Simulation summary

Nb-Co-Rh compound Nb₂Co₅Rh [I4/mmm] by HSE06 => V/N 12.0 Å^3/atom
Sn4SSeTe2 [R3m], +3.6% biaxial strain in the (11-20) plane by PET-OMat-S (machine-learned potential) => V/N 31.1 Å^3/atom
ordered SrCaCdAsSb₀.₅P₀.₅ [Cm] by HSE06 => V/N 27.8 Å^3/atom
ordered CoPSe₀.₂₅S₀.₇₅ [R3], biaxially strained by -1.2% in the (101̄0) plane by PBEsol => V/N 12.8 Å^3/atom
ordered Ta₅Mo₀.₅W₀.₅ [C2/m], biaxially strained by +0.75% in the (001) plane by PET-MAD-S 1.6 (machine-learned potential) => V/N 17.8 Å^3/atom
hexagonal SnNi₃, biaxially strained by +1.6% in the (0001) plane by HSE06 => V/N 12.7 Å^3/atom; vs lab value: unstrained SnNi3 (P63/mmc): volume = 12.89 Å³/atom (diffraction)
famatinite-type In₀.₂₅Ga₀.₇₅N by LDA => V/N 12.1 Å^3/atom
TaW3Mo4 [Pmmm], +1.5% biaxial strain in the (100) plane by PET-OMat-S (machine-learned potential) => V/N 16.5 Å^3/atom
Cu-Al compound Cu₃Al [Pmm2] by PBEsol => V/N 12.0 Å^3/atom
cobalt hafnium niobium silicide Co₄HfNbSi₄ [Cmmm], +0.8% strain applied along the [100] axis by HSE06 => V/N 12.7 Å^3/atom
yttrium cobalt silicide YCoSi [P4/nmm] by PBEsol => V/N 16.8 Å^3/atom
Ta-Zn-Al compound Ta₂ZnAl [Amm2] by r2SCAN => V/N 16.2 Å^3/atom